DFT results

HSE06 run on K2ThSnS4 (No. 10) finished: lowest optical-branch frequency at the BZ center (negative for an imaginary mode) = 23.76 1/cm
HSE06 run on Ba2Ir2RhAuB4 (No. 21) finished: cell volume per atom = 17.7 A^3/atom
r2SCAN run on Sc3CoNiZn (No. 139) finished: compression modulus = 105 GPa
PET-MAD-S 1.6+D3(BJ) (machine-learned potential) run on antimony trisulfide (No. 31) finished: cell volume per atom = 29.3 A^3/atom; vs experiment: Sb2S3 (Pnma): volume 24.41 Å³/atom (diffraction)
AM05 run on YZrIr2Al (No. 119) finished: cell volume per atom = 19.4 A^3/atom
r2SCAN run on B4CO4 (No. 82) finished: conduction-band effective mass = 0.54 m_e
GAM run on K3BiSe4 (No. 65) (remark: doubtful: it relaxed to a cell whose proportions differ from the given one's by over 8%) finished: formation energy = -0.55 eV/atom
PBEsol run on CaCrOS (No. 36) finished: cell volume per atom = 16.3 A^3/atom
HISS run on KFe2IO6 (R3) finished: total magnetic moment per atom = 0.00 μ_B/atom
vdW-DF-C09 run on MgCdO2 (Pmmn) finished: theoretical E_g^dir = 1.585 eV
SevenNet-0+D3(BJ) (machine-learned potential) run on RhAlBr6 (No. 5) (remark: without LO-TO splitting) finished: highest optical phonon frequency at Γ = 267 1/cm
r2SCAN-L run on AgAlSO5 (C2/c) finished: hole eff. mass (directional harmonic avg.) = 3.991 m_e
PBEsol run on Y2SbSe (R-3m), on the lattice of Sc2SbSe finished: D(E) averaged from about 0.2 eV below to about 0.2 eV above E_F = 0.343 states/eV per atom, average band velocity magnitude at E_F = 6.823 10⁵ m/s
r2SCAN run on InAl3N2P2 (No. 156) (remark: without LO-TO splitting) finished: highest optical phonon frequency at Γ = 706 1/cm
r2SCAN run on Ti2RuSi2 (Immm), -0.8% biaxial strain in the (001) plane finished: cell volume per atom = 14.5 A^3/atom
LDA run on lithium orthovanadate (No. 12) finished: cell volume per atom = 8.0 A^3/atom; vs experiment: Li3VO4 (Pmn21): volume 10.65 Å³/atom (diffraction)